Computed values

Crystal & Symmetry & Case & Theory & Remark & Result & measured \\
\hline
AgLiO$_{4}$Sr$_{2}$ & No. 123 & uniaxially strained by +3% along [001], zero transverse strain & r2SCAN & without LO-TO splitting & highest Γ-point phonon frequency 584 1/cm & - \\
Cd$_{2}$KNa$_{2}$RbTe$_{4}$ & No. 21 & - & AM05 & - & calculated electronic band gap 1.06 eV & - \\
B$_{3}$CHf$_{2}$Zr$_{4}$ & No. 5 & - & WC & - & average volume per atom 16.1 Å³ per atom & - \\
Ga$_{4}$N$_{3}$P & No. 8 & - & PET-OMAD-S (machine-learned potential) & - & average volume per atom 13.4 Å³ per atom & - \\
C$_{4}$Mo$_{2}$SiTi & No. 156 & - & LDA & doubtful: it includes the strain energy of another functional's geometry & formation enthalpy 0.20 eV per atom & - \\
iron diboride & No. 191 & - & LDA & - & density of states within about 0.2 eV of the Fermi energy 0.702 states/eV per atom; mean carrier speed at the Fermi energy 3.432 10⁵ m/s; largest local magnetic moment (spin contribution) 0.001 Bohr magnetons & - \\
GaTi$_{3}$Zn$_{2}$ & No. 123 & +1.5% biaxial (001) strain at constant perpendicular cell length & WC+SOC & - & density of states within about 0.2 eV of the Fermi energy 1.001 states/eV per atom & - \\
Sc2AgCu & Cmcm & - & r2SCAN & - & density of states within about 0.2 eV of the Fermi energy 0.676 states/eV per atom & - \\
Cd$_{2}$Cl$_{2}$F$_{4}$LiTl & No. 107 & under 1 GPa pressure & HSE06 & - & calculated E$_{g}$^dir 4.822 eV & - \\
Al$_{2}$AsGaP$_{2}$ & No. 156 & +2% [11-20] uniaxial strain & r2SCAN & without LO-TO splitting & highest Γ-point phonon frequency 439 1/cm & - \\
magnesium tungstate & No. 88 & - & PBEsol & - & CBM effective mass 1.55 mₑ & - \\
AlCdInO$_{4}$ & No. 74 & - & PBEsol & - & average volume per atom 12.1 Å³ per atom & - \\
Se$_{4}$TiZr & No. 10 & (100) plane strained biaxially by -1.5% & vdW-DF2 & - & density of states within about 0.2 eV of the Fermi energy 0.140 states/eV per atom; strain energy per atom 4.656 meV per atom; avg. in-plane stress (+ = tension) -1.841 GPa & - \\
Al4SiC4 & P63mc & +3% uniaxial strain along [1-100] & MS2 & - & average volume per atom 11.4 Å³ per atom & unstrained Al4SiC4 (P63mc): volume = 11.20 Å³/atom (298 K, diffraction) \\
Mo$_{3}$Te$_{8}$W & No. 44 & (010) plane strained biaxially by +3% & rVV10 & without LO-TO splitting & highest Γ-point phonon frequency 264 1/cm & - \\
AlMnSn & No. 131 & in the unit cell of MnGaAl & v2-sregTM & - & net magnetization 0.49 Bohr magnetons per atom & - \\
AuZn$_{3}$ & No. 221 & in the unit cell of AuNi$_{3}$ & PBEsol & - & wavenumber of the lowest-lying optical phonon at the Brillouin zone centre (negative if imaginary) 134.8 1/cm & - \\
InLaOSe$_{2}$ & No. 39 & - & PBEsol & - & average volume per atom 22.4 Å³ per atom & - \\
AuPd$_{2}$Zr & No. 139 & under 20 GPa pressure & HISS+SOC & - & density of states within about 0.2 eV of the Fermi energy 0.247 states/eV per atom; mean carrier speed at the Fermi energy 7.477 10⁵ m/s & - \\
L12 GeMn$_{3}$ & - & +2% biaxial (001) strain at constant perpendicular cell length & optB86b-vdW & - & net magnetization 1.32 Bohr magnetons per atom & unstrained GeMn3 (D0_22, I4/mmm): saturation moment per atom = 0.23 μB (298 K, composition Mn3.4Ge) \\
CN$_{2}$Zr$_{3}$ & No. 189 & - & r2SCAN & - & formation enthalpy -1.15 eV per atom & - \\
α-nitrogen & No. 205 & - & HSE06+D3 & - & crystal density 1.091 g/cc; avg. NN distance r$_{NN}$ 1.102 angstrom & density = 1.026 g/cm³ (solid, solid at low temperature) \\
HfNiZn$_{2}$ & No. 216 & - & MACE-MPA-0 (machine-learned potential) & - & wavenumber of the lowest-lying optical phonon at the Brillouin zone centre (negative if imaginary) 123.8 1/cm & - \\
zinc selenide & - & - & PET-MAD-S 1.6+D3(BJ) (machine-learned potential) & - & average volume per atom 22.3 Å³ per atom & volume = 22.76 Å³/atom (diffraction) \\